{"compound": "In6P5As", "space_group": "Pm", "system": "+1% biaxial strain in the (001) plane", "method": "GFN1-xTB (tight binding)", "average volume per atom [Å³/atom]": 27.1}
{"compound": "hexagonal ScAl3C3", "space_group": "#194", "system": "+2.25% biaxial strain in the (0001) plane", "method": "BLYP", "average volume per atom [Å³/atom]": 12.6, "lab value": "unstrained ScAl3C3 (P63/mmc): volume = 11.68 Å³/atom (diffraction)"}
{"compound": "monoclinic SnGeSi2O8", "space_group": "#6", "method": "SevenNet-0 (machine-learned potential)", "average volume per atom [Å³/atom]": 9.5}
{"compound": "orthorhombic Cs2ZnBr4", "space_group": "#62", "system": "+1% uniaxial strain along [010]", "method": "GGA-PBE", "average volume per atom [Å³/atom]": 41.4, "lab value": "unstrained Cs2ZnBr4 (Pnma): volume = 38.24 Å³/atom (diffraction)"}
{"compound": "BaNi2N2O8", "space_group": "R-3", "method": "CHGNet 0.3.0 (machine-learned potential)", "average volume per atom [Å³/atom]": 11.4}
{"compound": "monoclinic BaSrMn3F10", "space_group": "#12", "method": "PBE+U", "average volume per atom [Å³/atom]": 14.9}
{"compound": "monoclinic In2GaAlN4", "space_group": "#6", "system": "+2% uniaxial strain along [001]", "method": "PET-MAD-S 1.6 (machine-learned potential)", "average volume per atom [Å³/atom]": 13.3}
{"compound": "delta-WC", "system": "-0.5% biaxial strain in the (0001) plane", "method": "GGA-PBEsol", "average volume per atom [Å³/atom]": 10.2, "lab value": "unstrained WC (P-6m2): volume = 10.38 Å³/atom (300 K, diffraction)"}